Computed values

- K3YIr2O9 [P6_3/mmc, #194]: hybrid DFT (HSE06) calculated Eg 2.03 eV
- V4CrC4 [I4/m, #87]: DFT (r2SCAN) crystal density 5.66 g/cc, energy above the lowest-energy combination of other phases -1 meV/atom, cohesive energy (E_coh) 6.39 eV atom⁻¹, density of states at the Fermi level 0.39 per eV per atom
- Li2CoF4 [Cmmm]: DFT (PBE) net magnetization 0.00 μ_B/atom
- KNi2S3 [R-3m, #166]: DFT (PBE) net magnetization 0.00 μ_B/atom
- Zr2Co3Si [P6_3/mmc, #194]: DFT (r2SCAN) modulus of rigidity (G) 91 GPa, Young's modulus 237 GPa
- U3BiN [Pm-3m, #221]: DFT (r2SCAN) V/N 22.9 Å³/atom
- K3SbO4 [Pmn2_1, #31]: DFT (r2SCAN) ΔHf -1.71 eV atom⁻¹
- Tl3Lu2Br9 [P-3m1]: DFT (PBE) ΔHf -1.39 eV atom⁻¹
- Au7Cd [P-6m2]: DFT (r2SCAN) modulus of rigidity (G) 20 GPa, Young's modulus 57 GPa
- FeTiBr2F5 [Cmmm, #65]: r2SCAN+U maximum magnetic moment on an individual atom 3.84 μ_B, Js 0.31 T, energetic preference for ferromagnetism over the lowest-lying alternative ordering 0.0 meV per magnetic atom
- Cs2PdP2 [Cmcm, #63]: hybrid DFT (HSE06) calculated Eg^dir 1.93 eV
- LuYF6 [P21/m]: DFT (r2SCAN) V/N 11.7 Å³/atom
- KBaSb [P6_3/mmc, #194]: BEEF-vdW net magnetization 0.00 μ_B/atom
- YWC2 [P6_3/mmc, #194]: DFT (PBE) net magnetization 0.00 μ_B/atom
- Ti8Ge [P-62m]: DFT (r2SCAN) ΔHf -0.15 eV atom⁻¹
- CsInI4 [I4_1/a, #88]: HSEsol ΔHf -1.00 eV atom⁻¹
- ZrCCl8 [P-1, #2]: r2SCAN+rVV10 crystal density 2.44 g/cc, energy above the lowest-energy combination of other phases 36 meV/atom, cohesive energy (E_coh) 3.62 eV atom⁻¹
- MnSiO3 [C222_1, #20]: r2SCAN+U crystal density 3.13 g/cc, energy above the lowest-energy combination of other phases 62 meV/atom; vs experiment: MnSiO3 (rhodonite, P-1): density = 3.6 g/cm³ (specific gravity, natural gem mineral)
- Cs3Cu3Sb2 [C2/m, #12]: HSEsol net magnetization 0.04 μ_B/atom
- K2AuBi [P-3m1, #164]: r2SCAN+rVV10 ΔHf -0.33 eV atom⁻¹
- Ba2CaWO6 [Fm-3m, #225]: hybrid DFT (HSE06) calculated Eg 4.27 eV; vs experiment: Ba2CaWO6 (I4/m): optical gap = 3.6 eV (at room temperature, from the onset of optical absorption)
- Y5Fe2O12 [C2/m, #12]: r2SCAN+U ΔHf -3.06 eV atom⁻¹
- K2PdBr3F3 [R3m]: r2SCAN+rVV10 V/N 24.2 Å³/atom
- Li3Ni2AlO6 [C2/m, #12], double counting: following, kelvin: 600: PBEsol+DMFT at 600 K, paramagnetic maximum persistent local magnetic moment along one axis in the paramagnetic state (DMFT) 1.0 μ_B, largest DMFT instantaneous local moment m_inst along the spin quantisation axis 1.35 μ_B
- P [I4/mmm, #139]: optB86b-vdW ΔHf 0.10 eV atom⁻¹; vs experiment: P (phase not stated): formation enthalpy = -4.2 kcal/mol (relative to solid P4)
- ThCo2Ge2 [I4/mmm], no spin: DFT (r2SCAN) crystal density 10.00 g/cc, cohesive energy (E_coh) 5.13 eV atom⁻¹, density of states at the Fermi level 1.015 per eV per atom
- Re2TcO8Cl2 [P-1, #2]: r2SCAN+rVV10 maximum magnetic moment on an individual atom 1.57 μ_B, Js 0.00 T, energetic preference for ferromagnetism over the lowest-lying alternative ordering -17.7 meV per magnetic atom
- MnPO4 [P2_1/c, #14]: r2SCAN+U+rVV10 calculated Eg^dir 1.34 eV
- RbXeBr3 [P213]: r2SCAN+rVV10 net magnetization 0.00 μ_B/atom
- Rb4MnF6 [I4/mmm, #139]: r2SCAN+U net magnetization 0.00 μ_B/atom
- NaY5S8 [I-4, #82]: DFT (r2SCAN) ΔHf -2.29 eV atom⁻¹
- CoPd4 [I4/m, #87]: DFT (r2SCAN) energetic preference for ferromagnetism over the lowest-lying alternative ordering -84.1 meV per magnetic atom